According to DFT-HSE06, intermetallic Ti2Cu5Ni5 in Pmmm ((1+1) SL) has an atomic volume of 11.8 Å³/atom.

At the DFT-PBEsol level, ordered Mo0.5W0.5Pt2Pd2 in P2_1/m ((2+2) SL) shows an atomic volume of 14.7 Å³/atom.

At the DFT-HSE06 level, ordered Mg0.25Hg0.25Cd0.5Se in I-4 ((1+1) SL) shows an atomic volume of 28.4 Å³/atom.

According to DFT-PBEsol, intermetallic Zr8Rh2CuAg in Pmma ((2+2) SL) has an atomic volume of 19.1 Å³/atom.

According to DFT-r2SCAN, Co2TiSi2 (cobalt titanium silicide) in I4/mmm has an atomic volume of 12.6 Å³/atom.

At the DFT-r2SCAN level, ordered Mg0.5Cd0.5Te0.5Se0.5 in Cm ((2+2) SL) shows an atomic volume of 24.6 Å³/atom.

At the DFT-r2SCAN level, rutile SnO2 in P42/mnm shows an atomic volume of 12.1 Å³/atom. As measured, it has a volume of 11.92 Å³/atom (diffraction).

According to DFT-PBEsol, HfTiC (hafnium titanium carbide) in R3m ((1+1) SL) has an atomic volume of 14.6 Å³/atom.

According to DFT-r2SCAN, NiPtCu6 in I4mm (1 + 1 superlattice) has an atomic volume of 11.9 Å³/atom.

At the DFT-r2SCAN level, B1 indium monoselenide shows an atomic volume of 25.2 Å³/atom.

According to DFT-HSE06, Ir2CoNi in I-4m2 has an atomic volume of 12.1 Å³/atom.

According to DFT (LDA), Pd2AlGa in P4/mmm (1 + 1 superlattice) has an atomic volume of 13.9 Å³/atom.

According to DFT-PBEsol, intermetallic Nb2V2PdIn in Cmm2 ((2+2) SL) has an atomic volume of 15.9 Å³/atom.

According to EAM (force field), MoWFe2Pt4 in P4/mmm (1 + 1 superlattice) has an atomic volume of 14.5 Å³/atom.

According to DFT-r2SCAN, CaCuSb (calcium copper antimonide) in F-43m has an atomic volume of 22.9 Å³/atom. As measured, CaCuSb (P63/mmc) has a volume of 23.29 Å³/atom (diffraction).

According to DFT-r2SCAN, intermetallic PdCd2Cu2Au2 in Pm ((2+2) SL) has an atomic volume of 17.2 Å³/atom.